orthorhombic WTi3Si4 in Pmm2 by LAK => density of states within about 0.2 eV of the Fermi level 0.430 states/eV per atom
hexagonal Cu7Al2Ga2 in P-6m2, +2% [1-100] uniaxial strain by PBE => mean transverse strain -0.556 %
In3GaSbP3 in R3m, -1% biaxial strain in the (0001) plane by GW (G0W0@PBE) => calculated band gap 0.55 eV
perovskite-type RbNbO3 in Amm2 by PBE (remark: doubtful: it includes the strain energy of another functional's geometry) => formation energy -2.54 eV per atom
cubic Te in Pm-3m, (001) plane strained biaxially by +2% by LDA (remark: doubtful) => energy relative to the unstrained cell 8.770 meV/atom
K2NiF4-type Sr2ZrO4, (001) biaxial strain, ε_∥ = -4.5%, ε_⊥ = 0 by r2SCAN (remark: doubtful) => hole mass (harmonic mean over directions) 1.435 m_e
rhombohedral InAlO3 in R3m by r2SCAN+rVV10 => formation energy -2.64 eV per atom
rhombohedral RuCoSi4 in R-3m by SCAN => density of states within about 0.2 eV of the Fermi level 0.278 states/eV per atom
tetragonal W2Nb in I4/mmm by PBEsol => density of states within about 0.2 eV of the Fermi level 0.392 states/eV per atom, mean Fermi velocity 8.388 10⁵ m/s, Drude plasma energy (mean over directions) 7.140 eV, Drude plasma energy (in the basal plane) 7.337 eV, Drude plasma energy (along c) 6.729 eV, resistivity times mean free path, ρλ (mean over directions) 9.188 10⁻¹⁶ Ω m²
orthorhombic Ta2WGeSi4 in Pmm2 by MACE-MPA-0 (machine-learned potential) => volume 15.4 Å³ per atom
hexagonal PbCdSSe in P-6m2 by PBE+D3(BJ) => formation energy -0.35 eV per atom
trigonal YSc5N6 in P-3m1 by LDA => formation energy -2.34 eV per atom
SnSi3O8 in Cmmm, +2.4% uniaxial strain along [100], other dimensions held by HSE06@PBE => calculated smallest direct gap 5.118 eV
hexagonal WMoS4 in P-6m2, +1.2% [0001] uniaxial strain by PBE+D3(BJ) => volume 17.5 Å³ per atom
cubic LiPt2 in Fd-3m by PBE => shear modulus (Hill average) 70.85 GPa, Young's modulus (Hill average) 181.3 GPa, elastic constant C11 199.8 GPa, elastic constant C12 105.8 GPa, elastic constant C44 93.29 GPa, Poisson's ratio (Hill average) 0.280
WMo4 in I4/m, +1.5% biaxial strain in the (100) plane, other dimensions held by EAM (force field) => energy relative to the unstrained cell 14.20 meV/atom, mean in-plane stress, positive in tension 9.300 GPa
InSe, atomically thin sheet, biaxial strain ε_∥ = -1% by PBE => ionization potential 5.99 eV
monoclinic NaLi3Ta2Nb2O12 in Cm by GLLB-SC => calculated smallest direct gap 6.069 eV
monoclinic WGeSi in C2/m, (010) plane strained biaxially by -2.4% by r2SCAN => volume 13.8 Å³ per atom
orthorhombic La2BiSb3 in Aem2, (001) plane strained biaxially by -1% by PBEsol => volume 29.5 Å³ per atom
orthorhombic Ti3VSi8 in C222, (001) plane strained biaxially by +1% by PBEsol => lattice constant a 8.192 Å, lattice constant b 8.530 Å, lattice constant c 4.694 Å, density 4.245 g/cm³, mean distance to the nearest neighbour 2.511 Å, shortest distance from Ti to its first shell of neighbours 2.530 Å
K2BrI in P4/mmm by PBE => bulk modulus 12 GPa
rhombohedral GaS in R-3m by PBE+D3(BJ) => volume 21.6 Å³ per atom [experiment: GaS (P63/mmc): volume = 21.57 Å³/atom (diffraction)]
LaLuGa2O6 in P4/mmm by MACE-MPA-0 (machine-learned potential) => formation energy -2.63 eV per atom